A 2D sheet of Cd2 Cl3 I5 Mg2 was studied in LAK, where its electron affinity equals 3.53 eV.

Within DFT-PBE, a 2D sheet of Ga2 Se1 Te1 (+0.5% equibiaxial in-plane strain) (remark: doubtful) is found to have an IP of 5.67 eV.

As measured, unstrained In1 O4 P1 (orthorhombic, Cmcm) has a band gap of 4.5 eV. orthorhombic In1 O4 P1 (Pnma, orthorhombic) (uniaxially strained by +2.4% along [010]) was studied in PBE0@PBE, where its theoretical energy band gap equals 5.55 eV.

HfVO4 (Pc) (-1.5% biaxial strain in the (010) plane) was studied in DFT-PBEsol, where its lattice parameter a equals 4.820 Å, its length of lattice vector b equals 4.941 Å, its c equals 5.219 Å, its theoretical density equals 7.892 g/cm^3, its average distance from each atom to its closest neighbor equals 1.885 Å and its minimum first-shell coordination distance d_min of Hf equals 2.042 Å.

When unstrained GaP (F-43m) is measured, the volume is 20.24 Å³/atom (diffraction). Within DFT (r2SCAN), wurtzite GaP (P63mc) (-0.8% uniaxial strain along [0001]) is found to have a V/N of 20.4 A^3/atom.

rhombohedral KAsF6 (uniaxially strained by -1.5% along [11-20]) was studied in DFT-PBE, where its theoretical energy band gap equals 4.84 eV.

Within DFT-PBE, tetragonal Al2 La1 O6 Sc1 (P4/mmm, tetragonal) (in the unit cell of LaYAl2O6) (remark: doubtful) is found to have an orientationally averaged effective hole mass (harmonic average) of 0.858 m₀.

tetragonal Cu1 Ni1 (I41/amd, tetragonal) (ε_biax = +0.75% in the (001) plane) was studied in EAM (force field), where its V/N equals 11.6 A^3/atom.

Within rSCAN, trigonal Mo1 Nb1 S1 Se3 (P3m1, trigonal) is found to have a DOS within ~0.2 eV of EF of 0.438 states/eV per atom.

orthorhombic Mn2 Se1 Te1 (C222, orthorhombic) was studied in DFT-PBEsol, where its maximum local spin moment equals 3.883 μ_B.

monoclinic Ge4 S1 Se3 (Pm, monoclinic) (uniaxially strained by +1.2% along [100]) was studied in DFT (LDA), where its theoretical direct band gap equals 0.798 eV.

rhombohedral Ag1 Cs1 H2 (R-3m, rhombohedral) was studied in revTPSS (remark: doubtful: it includes the strain energy of another functional's geometry), where its formation energy from the elements equals 0.37 eV atom⁻¹.